First-principles data

## monoclinic ordered ZnSe₀.₇₅Te₀.₂₅ (Cm)
PET-MAD-S 1.6 (machine-learned potential) results
modulus of rigidity (Hill average): 27.29 GPa
Hill-averaged Young's modulus: 70.46 GPa
ν_VRH: 0.291
longitudinal wave velocity of the polycrystalline aggregate: 4.150 km s⁻¹
polycrystalline shear wave velocity: 2.254 km s⁻¹
Debye temperature from elastic wave velocities: 258.9 K

## WZ InP
PBEsol results
Debye temperature from elastic wave velocities: 292.1 K
lab value: InP (zincblende, F-43m): Debye temperature 321 K (300 K)

## Cu7AuIn4 (P2/m), on the lattice of Ni7AuIn4
WC results
electronic density of states near the Fermi level (within about 0.4 eV): 0.220 states/eV per atom

## GaTe, atomically thin sheet, constrained to the GaSe lattice
MACE-MPA-0 (machine-learned potential) results
lowest ω_opt(Γ) (< 0 if imaginary): 45.29 cm⁻¹

## orthorhombic ZnCs₂S₂ (Ibam)
PBE results
theoretical Eg^dir: 2.728 eV

## Hf3P2S3 (P-62m)
PBEsol results
formation energy: -1.20 eV per atom

## InTe (Pm-3m)
PBE+D3 results
theoretical band gap Eg: 0.00 eV
lab value: InTe (I4/mcm): band gap 0.22 eV (polycrystal, optical absorption)

## Zn₂NBr, atomically thin sheet, strained +1% along both in-plane axes
HSE06@PBE results
theoretical Eg^dir: 1.785 eV

## trigonal Zn₆S₅Se (P3m1)
PBEsol results
cell volume per atom: 19.8 Å³/atom

## trigonal CSi₂ (P3̄m1)
LDA results
cell volume per atom: 14.5 Å³/atom

## monoclinic CoCuSr₄N₄ (C2/m), under biaxial strain of +1% in the (001) plane
RPBE results
cell volume per atom: 19.4 Å³/atom

## tetragonal BaSe₂ (I4/mmm)
PBE+D3(BJ) results
lowest ω_opt(Γ) (< 0 if imaginary): 46.83 cm⁻¹

## PbSi3C3Sn (P3m1)
PBE results
electronic density of states near the Fermi level (within about 0.2 eV): 0.237 states/eV per atom

## monoclinic AgK₂F₄ (C2/m)
PBE results
electronic density of states near the Fermi level (within about 0.2 eV): 0.600 states/eV per atom

## orthorhombic GeHf₂O₆ (C222), +2% (100) biaxial strain, out-of-plane dimension fixed
r2SCAN results
remark: doubtful
direction-averaged hole mass mh (harmonic mean): 2.801 mₑ

## NaVS2 (C2/m)
PBE results
electronic density of states near the Fermi level (within about 0.4 eV): 0.654 states/eV per atom
max. atomic spin moment ms: 1.705 μB

## hexagonal Al₉Pt₂Ca (P6/mmm), +2% (0001) biaxial strain, out-of-plane dimension fixed
MACE-MPA-0 (machine-learned potential) results
energy relative to the unstrained structure: 10.52 meV atom⁻¹
avg. in-plane stress (+ = tension): 4.228 GPa

## trigonal TaSi₂C₃ (P3m1)
SevenNet-l3i5 (machine-learned potential) results
lowest ω_opt(Γ) (< 0 if imaginary): 45.37 cm⁻¹

## Pt4Ni4Ge3Si5 (Pm), +3.6% uniaxial strain along [010], other dimensions held
PBEsol results
mean nearest-neighbour (NN) spacing: 2.372 Å
smallest first-neighbour distance of nickel: 2.310 Å
maximum first-shell bond length around nickel: 2.919 Å

## orthorhombic Sr₃SO₆ (Cmcm), under 2 GPa
LDA results
cell volume per atom: 16.5 Å³/atom

## Ba2PbSn3O9 (P4/mmm), +2% uniaxial strain along [100]
r2SCAN results
energy relative to the unstrained structure: 3.816 meV atom⁻¹
uniaxial normal stress (compression negative): 4.489 GPa

## hexagonal AlSc₂ (P6₃/mmc), constrained to the Sc₂In lattice
AM05 results
electronic density of states near the Fermi level (within about 0.2 eV): 1.250 states/eV per atom

## tetragonal Al₃Ge₂ (P4/mbm)
MACE-MPA-0 (machine-learned potential) results
cell volume per atom: 17.9 Å³/atom

## orthorhombic CoGeH₃ (Cmcm), under 4 GPa
optB88-vdW results
electronic density of states near the Fermi level (within about 0.2 eV): 0.376 states/eV per atom